formula, space group, case, functional, remark, result, measured
PtCrK4F12, R-3m, (0001)-plane biaxial strain: +1%, MACE-MPA-0 (machine-learned potential), -, "energy relative to the unstrained cell 0.259 meV/atom; mean in-plane stress, positive in tension 0.225 GPa", -
GeSi5C6, P31m, (10-10)-plane biaxial strain: -0.5%, DFT-LDA, -, volume 10 Å³ per atom, -
ZrSe2, -, "sheet, +1.2% uniaxial strain along a shortest lattice vector", GFN1-xTB (tight binding), without LO-TO splitting, highest zone-center phonon frequency 205 cm⁻¹, -
Re2Hf, P6_3/mmc, (0001)-plane biaxial strain: +0.75%, r²SCAN, -, computed band gap 0.0 eV, "unstrained Re2Hf (P63/mmc): band gap 0 eV (a metal, no gap)"
Ni3Co3FePt, P4mm, -, PET-OMat-S (machine-learned potential), -, volume 12 Å³ per atom, -
Mg2Zn3O5, R3m, -, SevenNet-0 (machine-learned potential), -, bulk modulus 123 GPa, -
Nb4LiNa3O12, C2, (001)-plane biaxial strain: +1.5%, HSE06@PBE, -, computed band gap 5.6 eV, -
PdCo3, Imm2, ferromagnetically ordered, GGA-PBEsol, -, lattice constant a 2.568 Å; lattice constant b 8.193 Å; lattice constant c 4.394 Å; density 10.17 g/cm³; mean distance to the nearest neighbour 2.481 Å, -
Mo2PTe2, R-3m, -, PBE+D3(BJ), -, volume 21 Å³ per atom, -
Zn, R-3m, -, GGA-PBEsol, -, computed band gap 0.0 eV, "Zn (P63/mmc): band gap 0 eV (a metal, no gap)"
MgSnSi2O6, C2/c, -, GGA-PBEsol, -, formation energy -2.5 eV per atom, -
AuNi3, Fm-3m, -, GGA-PBEsol, -, density of states within about 0.2 eV of the Fermi level 1.367 states/eV per atom; mean Fermi velocity 2.246 10⁵ m/s; spin polarisation near the Fermi level -60.14 %; largest spin moment on one atom 0.536 μB, -
ZnCdPF, P-6m2, -, PW91, -, density of states within about 0.2 eV of the Fermi level 0.076 states/eV per atom, -
Co4NbTa, R-3m, (0001)-plane biaxial strain: +3%, GGA-PBEsol, -, strain normal to the (0001) plane -1.987 %, -
rock-salt TaC, Fm-3m, -0.8% biaxial strain in the (001) plane, GGA-PBE, -, "density of states within about 0.2 eV of the Fermi level 0.317 states/eV per atom; mean Fermi velocity 9.528 10⁵ m/s; energy relative to the unstrained cell 3.406 meV/atom; mean in-plane stress, positive in tension -6.339 GPa", -
VTaO5, Pnma, -, r²SCAN, -, mean electron effective mass 0.73 electron masses, -